DFT results

intermetallic TaW₅Re (Fmm2, orthorhombic) by DFT-LDA => DOS within ~0.2 eV of EF 0.620 states/eV per atom
La₂FeO₄ (lanthanum iron oxide) (I4/mmm, tetragonal) by GGA-PBEsol => reflectance at 589 nm 9.153 %, refractive index at a wavelength of 589 nm 1.710, Im(ñ) at 589 nm 0.430, refractive index at a wavelength of 193 nm 2.441, Im(ñ) at 193 nm 1.200
Fe₂Ge₃Nb₂Sc₂Si (Cm, monoclinic), +0.75% biaxial strain in the (100) plane by HSE => cell volume per atom 15.8 Å³/atom
HfSn4Se10 (P-3m1), +1% biaxial strain in the (0001) plane by r²SCAN+D3(BJ) => electron effective mass m* 0.47 m_0
intermetallic InScPt₂Ga₂ (P3̄m1, trigonal) by r²SCAN-L => DOS within ~0.2 eV of EF 0.454 states/eV per atom
Si (Cmcm) by r²SCAN+rVV10 => D_calc 2.943 g/cm³, avg. NN distance rNN 2.520 angstrom, unit-cell edge length a 3.496 angstrom, unit-cell parameter b 3.636 angstrom, cell parameter along the c axis 4.987 angstrom, min. NN distance for Si 2.520 angstrom; vs measured: Si (cubic, Fd-3m): density 2300 kg/m³
CuZrP2 (P4/nmm) by DFT-LDA => calculated band gap 0.00 eV
CaNiSi₂ (calcium nickel silicide) (Cmmm, orthorhombic) by HSE => ΔHf -0.55 eV per atom
Mn3CuPtNi7 (Pmmm) by HSE => DOS within ~0.4 eV of EF 0.279 states/eV per atom, spin polarisation in the vicinity of the Fermi level -21.03 %, highest spin magnetic moment among all atomic sites 4.083 Bohr magnetons
K₄CdCl₆ (potassium hexachlorocadmate) (R3̄c, rhombohedral) by revM06 => calculated band gap 6.92 eV
Sc2NbMo3 (R-3m) by GGA-PBEsol => stiffness matrix element C33 231.4 GPa, stiffness matrix element C44 39.73 GPa, Poisson's ratio (Hill) 0.367, vL (polycrystal) 5.549 km/s, transverse acoustic velocity vT in polycrystalline form 2.542 km/s, elastic-constant Debye temperature TD 324.4 K
Mg₂STe (P4̄m2, tetragonal) by HSE => calculated band gap 2.49 eV
Mn₂O₃ (manganese(III) oxide) (R3̄, rhombohedral) by r²SCAN => highest spin magnetic moment among all atomic sites 4.695 Bohr magnetons; vs measured: Mn2O3 (Pbca): ordered moment 4.2 μB (for Mn, 2 K, neutron powder diffraction)
intermetallic Mg₄Pd₃In (P4/mmm, tetragonal) by HSE (remark: doubtful: it includes the strain energy of another functional's geometry) => ΔHf -0.68 eV per atom
chrysene (C₁₈H₁₂), at 0.5 GPa by HISS => calculated Eg^dir 3.439 eV, hole effective mass mh* harmonically averaged over directions 1.709 m_0; vs measured: C18H12 (C2/c) at ambient pressure: optical gap 3.3 eV (20 K, transmission EELS)
Pt5PbGe (P4/mmm) by HSE => cell volume per atom 16.7 Å³/atom
AlSb (aluminum antimonide) (P6₃/mmc, hexagonal) by GGA-PBEsol => cell volume per atom 23.1 Å³/atom; vs measured: AlSb (F-43m): volume 28.86 Å³/atom (diffraction)
intermetallic PtNi₂Al₄ (R3̄m, rhombohedral) by r²SCAN => D_calc 6.632 g/cm³, avg. NN distance rNN 2.425 angstrom, unit-cell edge length a 3.715 angstrom, cell parameter along the c axis 26.42 angstrom, Al-site bond distance averaged over the first neighbor shell 2.623 angstrom
CdI2-type nickel dioxide, +1.6% uniaxial strain along [1-100] by PBEsol+DMFT => calculated band gap 1.07 eV
TiMoPt4Ag2 (P-4m2) by EAM (force field) => cell volume per atom 15.6 Å³/atom
L12 Fe₃Pt (Pm3̄m, cubic), -0.5% biaxial strain in the (111) plane by OFR2 => cell volume per atom 12.6 Å³/atom; vs measured: unstrained Fe3Pt (Pm-3m): volume 12.97 Å³/atom (diffraction)
HfCoNiSi₂ (hafnium cobalt nickel silicide) (Cccm, orthorhombic), +1.2% biaxial strain in the (001) plane by MACE-MPA-0 (machine-learned potential) => cell volume per atom 13.8 Å³/atom
intermetallic FeCu₇ (Fm3̄m, cubic) by r²SCAN (remark: not the ground state) => DOS within ~0.2 eV of EF 0.827 states/eV per atom, spin polarisation in the vicinity of the Fermi level -64.41 %, highest spin magnetic moment among all atomic sites 2.986 Bohr magnetons
intermetallic TaPt₃ (Pm3̄m, cubic), +2% biaxial strain in the (110) plane by SevenNet-0 (machine-learned potential) => E_strained − E_unstrained 12.28 meV atom⁻¹, direction-averaged in-plane stress σip (positive for tension) 6.355 GPa
LiLaS₂ (lithium lanthanum sulfide) (R3̄m, rhombohedral) by HSE => cell volume per atom 23.0 Å³/atom
Y₅NiSe₄ (yttrium nickel selenide) (I4/m, tetragonal) by HSE => calculated band gap 0.00 eV
KTl₂TaSe₄ (potassium thallium tantalum selenide) (I4̄2m, tetragonal), on the lattice of RbTl2TaSe4 by GAM => calculated Eg^dir 2.245 eV
LaV₂O₆ (lanthanum vanadium oxide) (C2/m, monoclinic), +1.5% biaxial strain in the (010) plane by HSE => calculated band gap 0.00 eV
intermetallic Co₅Al₄Pb (P4/mmm, tetragonal) by DFT-LDA => magnetic moment 0.00 μB/atom
NpRu₂Si₂ (neptunium ruthenium silicide) (I4/mmm, tetragonal) by optB86b-vdW+SOC => magnetic moment 0.56 μB/atom
intermetallic SrNi₂GaAl (I4̄m2, tetragonal) by RPA@r²SCAN => ΔHf -0.33 eV per atom
MgNi2 (Fd-3m) by GGA-PBEsol => cell volume per atom 12.7 Å³/atom; vs measured: MgNi2 (P63/mmc): volume 13.29 Å³/atom (diffraction)